First-principles data

The (010) facet of Sr2GeO4 (strontium orthogermanate) in P21/m (14.6 Å thin film) was studied in AM05, where its ionization potential equals 5.39 eV.
The point defect Ni_Pd (12-fold site) in Pd5SiY in P4/mmm (1-in-20 replacement) was studied in r²SCAN, where its density of states within about 0.4 eV of the Fermi level equals 0.177 states/eV per atom.
Hf2MgNi2 in P4/mbm was studied in rMS-RPBEl, where its density of states within about 0.2 eV of the Fermi level equals 0.679 states/eV per atom.
Within r²SCAN, Co8Pt3 in C2/m is found to have a magnetic moment of 1.49 μB/atom.
Within PBEsol, the point defect Ba_Ca (next to 6 Au and 2 Pd) in Au5Ca6Pd in C2/m (1-in-18 replacement) is found to have a substitution energy of 0.49 eV.
Within PBEsol, the point defect P_O (next to 1 Ca, 1 Te and 1 Zr) in CaO8TeZr2 in Cmmm (1-in-16 replacement) is found to have a net spin moment of the cell of 1 μB and a largest spin moment on one atom of 0.176 μB.
Within PBEsol, the point defect Rh_Ir in Co3Ir3W2 in P-6m2 (doped with 11.1% rhodium) is found to have a density of states within about 0.4 eV of the Fermi level of 0.749 states/eV per atom, a spin polarisation near the Fermi level of 2.87 %, a net spin moment of the cell of 4.075 μB and a largest spin moment on one atom of 0.538 μB.
A neutral Zn vacancy in MgZnO2 in P63mc (32-atom cell) was studied in PBE0, where its theoretical widest gap near the Fermi level equals 2.169 eV, its theoretical gap between filled and empty levels equals 1.194 eV, its net spin moment of the cell equals 2 μB and its largest spin moment on one atom equals 0.511 μB. Experimentally, MgZnO2 (alloy, P63mc) has a band gap of 4.5 eV (film).
Within r2SCAN+SOC, the (110) facet of RhRuTiZn in F-43m (6.4 Å thin film) is found to have a work function of 4.61 eV.
Within r2SCAN+D3(BJ)-ATM, a neutral Mg vacancy in MgLa2InN in P4/mmm (30-atom cell, from the pure elements) is found to have a formation energy of 1.30 eV.
Within MACE-MPA-0 (machine-learned potential), the point defect V_Sb[0] (4-fold site) in Ca2InRh4Sb3 in P-4m2 (30-atom supercell, referenced to the pure elements) is found to have a formation energy of 2.02 eV.
The (010) facet of Al2As3In in Cc (18.5 Å thin film) was studied in SOGGA, where its electron affinity equals 4.13 eV.
Li substituting for Mn in MnAl in Pm-3m (1 in 16) was studied in PBEsol, where its lattice constant a equals 2.920 Å, its mean distance from the doped site to its 8 nearest neighbours equals 2.555 Å and its change in volume per atom equals 0.660 %.
Within PBEsol, the point defect Te_S (next to 2 Hf and 1 Zr) in a sheet of Hf3S8Zr (1-in-24 replacement) is found to have an electron affinity of 5.26 eV.
MnZnZr2 in P4/mmm was studied in PBEsol, where its density of states within about 0.4 eV of the Fermi level equals 0.912 states/eV per atom.
Pd2Pt2Sc2Zn3 in Cm was studied in rSCAN (remark: doubtful: it includes the strain energy of another functional's geometry), where its formation energy equals -0.84 eV/atom.
LaIr4B4 in P42/n was studied in r²SCAN, where its volume equals 13.1 Å³/atom. As measured, it has a volume of 12.99 Å³/atom (diffraction).
AlMo12Ti in P2/m was studied in MACE-MPA-0 (machine-learned potential), where its bulk modulus equals 269 GPa.
Ba2CaGe2Mg in Pmc21 was studied in PBEsol, where its formation energy equals -0.57 eV/atom.
Within PBEsol, FLa2NSe in C2/m is found to have a formation energy of -2.44 eV/atom.
The point defect Pb_W in W2B (tungsten hemiboride) in I4/mcm (doped with 6.25% lead) was studied in r²SCAN, where its density of states within about 0.4 eV of the Fermi level equals 0.472 states/eV per atom.
The point defect V_F[0] in AlBaF6Li in P312 (27-atom host supercell) was studied in PBEsol, where its net spin moment of the cell equals 1 μB and its largest spin moment on one atom equals 0.085 μB.
Within HSE06, the (010) surface of NaPSe3 in C2/m (7.7 Å film) is found to have a mean distance to the nearest neighbour of 2.317 Å, a distance between the film's outermost nuclei of 7.330 Å and a shortest distance between two atoms of 2.111 Å.
Within HSE06, the (10-11) surface of In in P63/m (8.2 Å film) (remark: doubtful: it includes the strain energy of another functional's geometry) is found to have a surface energy of 0.30 J/m2. Experimentally, In (I4/mmm) has a mean surface energy of 0.63 J/m² (generally measured just below melting point).
Within LDA, a neutral Bi vacancy in ScPb2BiO6 in P21/c (40-atom cell, from the pure elements) (remark: doubtful: it includes the strain energy of another functional's geometry) is found to have a formation energy of 5.68 eV.
Within PBEsol+SOC, the point defect Sn_S[0] (next to 3 Pb and 2 Sn) in Pb3S4Sn in Amm2 (24-atom host supercell) (remark: doubtful) is found to have a net spin moment of the cell of 0.413 μB, a largest spin moment on one atom of 0.060 μB and a largest orbital moment on one atom, in size of 0.002 μB.
Within HSE06, the (10-10) facet of Al3FeSi2Zr3 in P-62m (22.8 Å thin film) (remark: doubtful: it includes the strain energy of another functional's geometry) is found to have a surface energy of 1.57 J/m2.
The point defect Hf_Mo (15-fold site) in Mo5Si3 (pentamolybdenum trisilicide) in C2/c (1-in-20 replacement) was studied in HSE06, where its density of states within about 0.4 eV of the Fermi level equals 0.426 states/eV per atom.
Within HSE06, the (110) facet of Au3Pd4 in Immm (11.4 Å thin film) is found to have a theoretical band gap of 0.00 eV.
Within HSEsol, the (010) facet of Ge4Ta3Zr2 in P21/c (10.4 Å thin film) is found to have a density of states within about 0.2 eV of the Fermi level of 0.319 states/eV per atom.
CrKNa2O4 in I-42m was studied in HSE06 (remark: doubtful: it includes the strain energy of another functional's geometry), where its formation energy equals -1.80 eV/atom.
A slab cut parallel to the (001) plane of CoCr2Te4 (≈12-Å-thick layer with the outermost Te substituted by S, indices in the ordered crystal's lattice basis) was studied in HSE06, where its work function equals 5.04 eV.